Simulation summary

formula, symmetry, case, method, remark, result, measured
zinc blende ZnS, -, "point defect Pt_{Zn}, 1 in 16", r2SCAN, -, lattice constant a 5.395 Å; mean distance from the doped site to its 4 nearest neighbours 2.383 Å; change in volume per atom 0.354 %, -
akimotoite (MgSiO3), R-3, "Be substituting for Si, 1 in 14", HSE06, -, lattice constant a 4.730 Å; lattice constant c 13.59 Å; mean distance from the doped site to its 6 nearest neighbours 2.069 Å; change in volume per atom 0.450 %, -
BaIn2O4, P2_1/m, "point defect Si_{In} (site 1 of 2), 1 in 8", r2SCAN, -, lattice constant a 6.310 Å; lattice constant b 4.342 Å; lattice constant c 8.024 Å; mean distance from the doped site to its 6 nearest neighbours 1.873 Å; change in volume per atom -1.850 %, -
SrRu2P2, I4/mmm, "Ir substituting for Ru, 1 in 10", r2SCAN, -, lattice constant a 4.023 Å; lattice constant c 11.41 Å; mean distance from the doped site to its 4 nearest neighbours 2.344 Å; change in volume per atom 0.356 %, -
Li2MnF5, C2/c, -, r2SCAN, -, lattice constant a 9.916 Å; lattice constant b 4.945 Å; lattice constant c 7.379 Å, "a = 10.016, b = 4.948, c = 7.408 Å (on the paper's own axes)"
In2Al4N3P3, P1, "point defect Zn_{In} (site 1 of 2), 1 in 4", r2SCAN, -, lattice constant a 3.454 Å; lattice constant b 6.065 Å; lattice constant c 9.276 Å; mean distance from the doped site to its 4 nearest neighbours 2.202 Å; change in volume per atom -3.872 %, -
Ti2VO6, Pnnm, -, HSE06, -, lattice constant a 4.670 Å; lattice constant b 4.942 Å; lattice constant c 8.356 Å; density 4.179 g/cm³; mean distance to the nearest neighbour 1.844 Å; shortest distance between two atoms 1.798 Å, -
InGa3P2Sb2, P-4m2, "Ge substituting for Ga (next to 4 Sb), 1 in 12", r2SCAN, -, lattice constant a 4.195 Å; lattice constant c 11.81 Å; mean distance from the doped site to its 4 nearest neighbours 2.660 Å; change in volume per atom 0.863 %, -
NaSr2LaS4, P2/m, -, r2SCAN, -, lattice constant a 7.230 Å; lattice constant b 4.249 Å; lattice constant c 7.272 Å, -
V2MoB6, P6/mmm, "point defect Mn_{V}, 1 in 6", PBEsol, -, lattice constant a 5.212 Å; lattice constant c 3.058 Å; mean distance from the doped site to its 12 nearest neighbours 2.299 Å; change in volume per atom -0.144 %, -
AgInSiSe4, I-4, -, r2SCAN, -, lattice constant a 5.811 Å; lattice constant c 10.80 Å, -
Pd5CuGa6, C2/m, -, r2SCAN, -, lattice constant a 4.333 Å; lattice constant b 13.07 Å; lattice constant c 6.097 Å, -
cubic CdO2, Pa-3, "point defect F_{O}, 1 in 16", r2SCAN, -, lattice constant a 5.345 Å; mean distance from the doped site to its nearest neighbour 2.206 Å; change in volume per atom 0.789 %, -
Ga2Al2P3As, C2, -, PBEsol, -, lattice constant a 12.31 Å; lattice constant b 5.507 Å; lattice constant c 5.507 Å, -
Mg2Cd3Se2Te3, Cm, -, HSE06, -, lattice constant a 14.86 Å; lattice constant b 4.485 Å; lattice constant c 10.96 Å; density 4.859 g/cm³; mean distance to the nearest neighbour 2.687 Å; β of the conventional cell 119.9 °, -
TiAuAl, F-43m, "Pb substituting for Al, 1 in 8", r2SCAN, -, lattice constant a 6.115 Å; mean distance from the doped site to its 4 nearest neighbours 2.760 Å; change in volume per atom 2.332 %, -
VSe, P63/mmc, "P substituting for V, 1 in 18", r2SCAN, not the ground state, lattice constant a 3.806 Å; lattice constant c 6.197 Å; mean distance from the doped site to its 8 nearest neighbours 2.906 Å; change in volume per atom 0.747 %, -
TiTaCo2Al4, P4mm, -, r2SCAN, -, lattice constant a 3.832 Å; lattice constant c 7.831 Å; density 6.564 g/cm³; mean distance to the nearest neighbour 2.560 Å; mean distance from Co to its 12 nearest neighbours 2.588 Å, -
mullite-type Bi2Al4O9, -, "point defect Zr_{Bi}, 1 in 4", r2SCAN, -, lattice constant a 7.580 Å; lattice constant b 8.161 Å; lattice constant c 5.704 Å; mean distance from the doped site to its 4 nearest neighbours 2.106 Å; change in volume per atom -1.478 %, -
FeCo2Pt5Ni2, P4/mmm, "point defect Cu_{Co}, 25% Cu", r2SCAN, "doubtful: the run may have ended in a false, metastable or unconverged electronic or spin state", lattice constant a 2.712 Å; lattice constant c 18.24 Å; mean distance from the doped site to its 12 nearest neighbours 2.679 Å; change in volume per atom 0.385 %, -
La2PdZnAs2O2, P-4m2, -, r2SCAN, -, lattice constant a 4.103 Å; lattice constant c 8.933 Å, -
PdZnF4, I-4, -, PBEsol, -, lattice constant a 6.509 Å; lattice constant c 4.382 Å, -
VCo2NiSi5, P3m1, "point defect As_{Si} (site 1 of 5), 1 in 20", r2SCAN, -, lattice constant a 3.769 Å; lattice constant c 9.464 Å; mean distance from the doped site to its 10 nearest neighbours 2.579 Å; change in volume per atom 0.807 %, -
Zr2BN, Cmcm, -, r2SCAN, -, lattice constant a 3.370 Å; lattice constant b 19.08 Å; lattice constant c 3.207 Å; density 6.679 g/cm³; mean distance to the nearest neighbour 2.121 Å; shortest distance between two atoms 1.821 Å, -